First-principles data

[LDA] Ir4GeSi3 in R3 (remark: doubtful): density of states within about 0.2 eV of the Fermi level = 0.097 states/eV per atom
[SCAN] HfVN2 in P-6m2, on the lattice of HfNbN2: density of states within about 0.2 eV of the Fermi level = 0.459 states/eV per atom, mean Fermi velocity = 3.070 10⁵ m/s
[SevenNet-0 (machine-learned potential)] Nb2CoInS2 in Pm, monoclinic, (001) biaxial strain, ε = +3%: energy relative to the unstrained cell = 13.53 meV/atom, mean in-plane stress, positive in tension = 4.294 GPa
[GGA-PBEsol] Ni2Cu3 in I4/mmm, +1% uniaxial strain along [110]: energy relative to the unstrained cell = 0.357 meV/atom, uniaxial stress, positive in tension = 1.127 GPa
[vdW-DF-C09] β-GaS: calculated smallest direct gap = 1.613 eV; vs expt.: smallest direct gap = 2.79 eV (powder, diffuse reflectance)
[GGA-PBEsol] CaSrTiZrO6 in F-43m (remark: without LO-TO splitting): highest zone-center phonon = 864 cm⁻¹
[HSE03] In4TeSeS2 in P3m1, trigonal, biaxially strained by +3% in the (0001) plane, cell otherwise fixed (remark: doubtful: the step to a band edge, which was taken from another method's bands, may not hold here): calculated smallest direct gap = 0.527 eV
[GGA-PBEsol] La3InO in Pm-3m, cubic, keeping the Pr3InO lattice: density of states within about 0.2 eV of the Fermi level = 0.574 states/eV per atom, shear modulus (Hill average) = 52.35 GPa, Young's modulus (Hill average) = 135.8 GPa, elastic constant C11 = 205.0 GPa, elastic constant C12 = 65.18 GPa, elastic constant C44 = 43.09 GPa